Calculated properties

Crystal & Symmetry & Case & Functional & Remark & Result & measured \\
\hline
CdLa$_2$Si & Pmmm, #47 & - & DFT-r2SCAN & - & DOS within ~0.2 eV of E$_F$ 0.694 states/eV per atom; ħω_p (directional average) 3.100 eV; ⟨ρλ⟩ (orientational average) 24.16 10⁻¹⁶ Ω m² & - \\
CrNNb & P4/nmm, #129 & - & MACE-MPA-0 (machine-learned potential) & - & ΔE$_f$ -0.8 eV per atom & - \\
LaZrGe & Fmmm & - & DFT-r2SCAN & - & mean atomic volume 26 Å^3/atom & - \\
Ga$_2$LaZn & P4/mmm, #123 & - & DFT-r2SCAN & - & mass per unit volume 6.526 g/cm^3; average nearest-neighbour interatomic distance 3.135 Å; unit-cell edge length a 4.451 Å; cell parameter along the c axis 4.415 Å; average nearest-neighbor distance at the 12-coordinate La site 3.139 Å & - \\
AlInSc$_3$Zn & I4/mmm, #139 & - & DFT-PBEsol & - & DOS within ~0.4 eV of E$_F$ 0.633 states/eV per atom; Voigt–Reuss–Hill shear modulus 43.71 GPa; modulus of elasticity (Hill average) 111.0 GPa; maximum phonon frequency at Γ (simulation cell) 290.5 cm⁻¹; formation energy referenced to the P4/mmm phases of Sc$_3$ZnAl$_2$ and Sc$_3$ZnIn$_2$ 12.87 meV/atom; polycrystalline Poisson's ratio ν (Hill average) 0.270 & - \\
HfGa7 & Fm-3m & - & DFT-HSE06 & - & bulk modulus 78 GPa & - \\
MoS$_3$ (molybdenum(VI) sulfide) & Imma, #74 & - & DFT-PBEsol & - & lowest optical-branch frequency at the BZ center (negative for an imaginary mode) -139.8 cm⁻¹ & - \\
ilmenite nickel titanium trioxide & R-3, #148 & -0.5% uniaxial strain parallel to [0001] & DFT-HSE06 & not the ground state & mean atomic volume 10 Å^3/atom & unstrained NiTiO3 (R-3): volume 10.08 Å³/atom (diffraction) \\